Calculated properties

At the DFT-r2SCAN level, Au4Ge5P3 in P1 shows a volume of 20.6 Å^3/atom.

At the rev-vdW-DF2 level, Zr$_2$TeI$_2$ in #194 shows a volume of 28.0 Å^3/atom.

At the DFT-r2SCAN level, Sc$_2$HfWOs$_4$ in #166 shows a volume of 16.1 Å^3/atom.

At the DFT-r2SCAN level, Fe$_3$Ga$_2$Te$_2$ in #12 shows a volume of 19.9 Å^3/atom.

According to r²SCAN+rVV10, Li$_2$CaB$_4$C$_4$ in #13 has a volume of 9.2 Å^3/atom.

According to DFT-r2SCAN, AuAlSi in #216 has a volume of 17.7 Å^3/atom.

According to HSEsol, In$_3$AlF$_6$ in #71 has a volume of 17.6 Å^3/atom.

At the DFT-r2SCAN level, Hf$_3$TaVSi$_3$N in #162 shows a volume of 14.8 Å^3/atom.

According to r²SCAN+rVV10, Co$_2$Sn$_3$Te$_3$ in #155 has a volume of 22.6 Å^3/atom.

According to r²SCAN+rVV10, Mg$_3$Zn$_{12}$GeF$_{32}$ in #5 has a volume of 11.3 Å^3/atom.

At the DFT-r2SCAN level, MnGa$_3$Nb$_{11}$WO$_{36}$ in #1 shows a volume of 12.2 Å^3/atom.

At the DFT-r2SCAN level, TaMoS in P4/nmm shows a volume of 17.6 Å^3/atom.

According to r²SCAN+rVV10, Li$_2$InBS$_3$ in #62 has a volume of 19.0 Å^3/atom.

At the r²SCAN+rVV10 level, Ba$_{12}$MoSn$_4$P$_{10}$Cl in #1 shows a volume of 32.1 Å^3/atom.

According to DFT-r2SCAN, YNi3 in I-42d has a volume of 14.1 Å^3/atom. Measurements on YNi3 (R-3m) find a volume of 14.57 Å³/atom (diffraction).

At the HSEsol level, Ca$_4$CdO$_5$ in #12 shows a volume of 13.2 Å^3/atom.

According to DFT-r2SCAN, Y6In2O in Fm-3m has a volume of 25.4 Å^3/atom.

According to r²SCAN+rVV10, Nb(SeO$_3$)F$_3$ in #148 has a volume of 14.1 Å^3/atom.

At the DFT-r2SCAN level, Ta$_2$ReAl$_3$ in #194 shows a volume of 15.6 Å^3/atom.

At the DFT-r2SCAN level, Ta$_2$Mo$_3$Ni$_7$P$_{11}$S$_2$ in #156 shows a volume of 14.0 Å^3/atom.

According to DFT-r2SCAN, LaPd$_2$Ge$_2$ in #139 has a volume of 19.5 Å^3/atom.

According to DFT-r2SCAN, Ca$_2$MgSeS$_2$ in #156 has a volume of 22.1 Å^3/atom.

According to DFT-r2SCAN, PtAl in P63/mmc has a volume of 16.6 Å^3/atom.

At the r²SCAN+rVV10 level, Ba$_2$PtZnC$_6$ in #187 shows a volume of 16.1 Å^3/atom.